{"formula": "Ni13Mg2Ca3", "sg": "R-3m, No. 166", "xc": "r²SCAN+rVV10", "shear modulus [GPa]": 62, "Young's modulus [GPa]": 160}
{"formula": "BiThSb", "sg": "P4/nmm, No. 129", "xc": "DFT-r2SCAN", "ratio of the second-greatest to the greatest of the three principal plasma energies": 1, "share of sunlight that a flat surface absorbs [%]": 48, "plasmonic quality −ε1/ε2 at 1550 nm": 0.50, "reflectance at 1550 nm [%]": 66, "contrast of the reflectance between polarisations at 1550 nm [points]": 30}
{"formula": "Cs2SiAs2", "sg": "Ibam", "xc": "DFT-r2SCAN", "lattice thermal conductivity in its best direction at 300 K by the Boltzmann equation in r2SCAN [W/(m K)]": 2.16, "share of the lattice thermal conductivity in r2SCAN at 300 K that is left in grains of 50 nm [%]": 74.8}
{"formula": "Sc4CO", "sg": "Imma, No. 74", "xc": "r²SCAN with the coupling to phonons", "Sommerfeld coefficient γ in r2SCAN, with any correction for spin-orbit coupling [mJ/(mol K²)]": 12.45}
{"formula": "PbRhBa", "sg": "C2/m, No. 12", "xc": "r²SCAN+rVV10", "formation energy [eV/atom]": -0.53}
{"formula": "Zn2GeO4", "sg": "R-3", "xc": "r²SCAN+rVV10", "net magnetic moment [μB/atom]": 0.00}
{"formula": "Lu2NS", "sg": "P63/mmc", "xc": "isotropic Eliashberg theory in r²SCAN", "superconducting temperature by isotropic Eliashberg theory in r2SCAN [K]": 2.5}
{"formula": "AlCdSbTe", "sg": "R3m, No. 160", "xc": "r²SCAN+rVV10", "lattice thermal conductivity in its best direction at 300 K by the Boltzmann equation in r2SCAN [W/(m K)]": 9.03}
{"formula": "Sn4Pd6Sr", "sg": "P-6m2, No. 187", "case": "(20-21) facet", "xc": "DFT-PBEsol", "surface energy [J/m2]": 1.02}
{"formula": "Bi2La2O7", "sg": "Fd-3m, No. 227", "xc": "r²SCAN, for the best-conducting or the mean polarisation", "energy of the lowest plasmon for the best-conducting or the mean polarisation [eV]": 0.94}
{"formula": "chalcopyrite magnesium silicon arsenide", "sg": "I-42d, No. 122", "expt.": "band gap = 1.83 eV", "xc": "G₀W₀@r²SCAN", "electrons' onset of fast impact ionisation by G0W0 [eV]": 5.31, "calculated band gap by G0W0, as the ionisation rates use it [eV]": 2.12, "lifetime of electrons 15 eV above the conduction bottom by G0W0 [fs]": 0.48}
{"formula": "Li2Se2 (lithium diselenide)", "sg": "P63/mmc, No. 194", "case": "(10-10) facet", "xc": "DFT-r2SCAN", "ionization energy [eV]": 4.37}
{"formula": "W5Si3 (pentatungsten trisilicide)", "sg": "I4/mcm, No. 140", "xc": "r²SCAN, from the Fermi surface", "mean plasma frequency [eV]": 3.63}
{"formula": "Al2CTe", "sg": "I-42d, No. 122", "xc": "Boltzmann equation in r²SCAN", "share of the lattice thermal conductivity that is tunnelling between modes at 300 K by the Boltzmann equation in r2SCAN [%]": 0.81, "ratio of the best direction's lattice thermal conductivity to the worst's at 300 K by the Boltzmann equation in r2SCAN": 1.16, "lattice thermal conductivity in its worst direction at 300 K by the Boltzmann equation in r2SCAN [W/(m K)]": 19.52, "mean width of the phonons, as a share of their frequency, at 300 K by the Boltzmann equation in r2SCAN [%]": 0.49, "mean lattice thermal conductivity at 300 K by the Boltzmann equation in r2SCAN [W/(m K)]": 20.56, "mean lattice thermal conductivity in r2SCAN at 300 K in grains of 20 nm [W/(m K)]": 4.24}
{"formula": "In8CoY2", "sg": "P4/mmm, No. 123", "case": "(103) facet", "xc": "DFT-r2SCAN", "surface energy [J/m2]": 0.95}
{"formula": "MoLuO4", "sg": "P2/c, No. 13", "xc": "r²SCAN0", "net magnetic moment [μB/atom]": 0.00}
{"formula": "Ni2Sc3", "sg": "P4/mbm, No. 127", "xc": "r²SCAN+rVV10", "plasma frequency along a [eV]": 2.22, "plasma frequency along b [eV]": 2.22, "plasma frequency along c [eV]": 3.25, "highest plasma frequency of any direction [eV]": 3.25}
{"formula": "SrGa2As2", "sg": "P2/m", "xc": "DFT-r2SCAN", "net magnetic moment [μB/atom]": 0.00}
{"formula": "RhLaSe3", "sg": "Pnma, No. 62", "xc": "DFT-HSE06", "lattice thermal conductivity along a at 300 K by the Boltzmann equation in HSE06 [W/(m K)]": 2.83, "lattice thermal conductivity along b at 300 K by the Boltzmann equation in HSE06 [W/(m K)]": 7.60, "lattice thermal conductivity along c at 300 K by the Boltzmann equation in HSE06 [W/(m K)]": 2.14, "free path beyond which half of the heat is carried at 300 K by the Boltzmann equation in HSE06 [nm]": 23.9, "mean lattice thermal conductivity with one isotope of each element at 300 K by the Boltzmann equation in HSE06 [W/(m K)]": 4.28, "share of the heat-carrying phonons' scattering that is by four-phonon collisions at 300 K by the Boltzmann equation in HSE06 [%]": 7.1}
{"formula": "Pt6Cd2B", "sg": "Fm-3m", "case": "element: B", "xc": "a learned potential, harmonic, on a structure that the potential relaxed and DFT didn't", "lowest optical phonon at Γ (negative if imaginary) by a learned potential [cm⁻¹]": 71, "highest phonon at Γ without the LO shift by a learned potential [cm⁻¹]": 593, "lowest phonon among the waves that double the cell (negative if imaginary) by a learned potential [cm⁻¹]": 57, "most imaginary phonon (negative, or 0 if there is none) by a learned potential [cm⁻¹]": 0, "top of the phonon spectrum by a learned potential [cm⁻¹]": 601, "mean phonon frequency by a learned potential [cm⁻¹]": 170}
{"formula": "Th3LaN4", "sg": "Cmmm, No. 65", "case": "element: Th", "xc": "PBEsol, harmonic", "lowest optical phonon at Γ (negative if imaginary) by PBEsol [cm⁻¹]": 87, "highest phonon at Γ without the LO shift by PBEsol [cm⁻¹]": 410, "lowest phonon among the waves that double the cell (negative if imaginary) by PBEsol [cm⁻¹]": 67, "most imaginary phonon (negative, or 0 if there is none) by PBEsol [cm⁻¹]": 0, "top of the phonon spectrum by PBEsol [cm⁻¹]": 425, "mean phonon frequency by PBEsol [cm⁻¹]": 219}
{"formula": "PtTi2", "sg": "I4/mmm, No. 139", "case": "(101) facet", "xc": "DFT-r2SCAN", "surface energy [J/m2]": 2.21}
{"formula": "Bi3Pt2Ca3", "sg": "Cmcm, No. 63", "xc": "r²SCAN+rVV10, with independent particles", "film's extinction coefficient k at 193 nm": 2.00, "film's refractive index n at 193 nm": 1.54, "thickness for an optical density of 3 at 193 nm [nm]": 54}
{"formula": "TlAsO2", "sg": "Cc", "xc": "r²SCAN+rVV10", "volume [Å³/atom]": 18.3}
{"formula": "ScB3O6", "sg": "C2", "xc": "r²SCAN+rVV10", "volume [Å³/atom]": 11.2}
{"formula": "Th2SbN2", "sg": "I4/mmm, No. 139", "xc": "DFT-r2SCAN", "calculated band gap [eV]": 0.00}
{"formula": "Mg5SeS4", "sg": "I4/mmm, No. 139", "case": "temperature: 300, mass of: Se, mass: 32.1", "xc": "Boltzmann equation in the hybrid HSE06, with Se's mass set to 32.1", "share of the lattice thermal conductivity that is tunnelling between modes at 300 K by the Boltzmann equation in HSE06, with one element's mass changed [%]": 8.88, "share of the heat-carrying phonons' scattering that is by four-phonon collisions at 300 K by the Boltzmann equation in HSE06, with one element's mass changed [%]": 17.9, "free path beyond which half of the heat is carried at 300 K by the Boltzmann equation in HSE06, with one element's mass changed [nm]": 26.5, "lattice thermal conductivity along a at 300 K by the Boltzmann equation in HSE06, with one element's mass changed [W/(m K)]": 8.98, "lattice thermal conductivity along b at 300 K by the Boltzmann equation in HSE06, with one element's mass changed [W/(m K)]": 8.98, "lattice thermal conductivity along c at 300 K by the Boltzmann equation in HSE06, with one element's mass changed [W/(m K)]": 7.38}
{"formula": "Hf2Hg", "sg": "I4/mmm", "case": "(001) surface", "xc": "DFT-r2SCAN", "work function [eV]": 4.07}
{"formula": "MgAg3F6", "sg": "P21/c, No. 14", "xc": "DFT-HSE06", "calculated least direct gap [eV]": 1.66, "calculated band gap with spin-orbit coupling [eV]": 1.56}
{"formula": "MAB phase Mn2AlB2", "sg": "Cmmm", "case": "(111) surface", "xc": "DFT-r2SCAN", "work function [eV]": 4.77}
{"formula": "Hg2CuBSe4", "sg": "I-42m, No. 121", "case": "(110) facet", "xc": "DFT-r2SCAN", "remark": "perhaps lowered by a distortion", "surface energy [J/m2]": 0.22}
{"formula": "YSiH", "sg": "Cmcm, No. 63", "xc": "DFT-r2SCAN", "free path beyond which half of the heat is carried at 300 K by the Boltzmann equation in r2SCAN [nm]": 47.9, "share of the heat-carrying phonons' scattering that is by four-phonon collisions at 300 K by the Boltzmann equation in r2SCAN [%]": 5.3}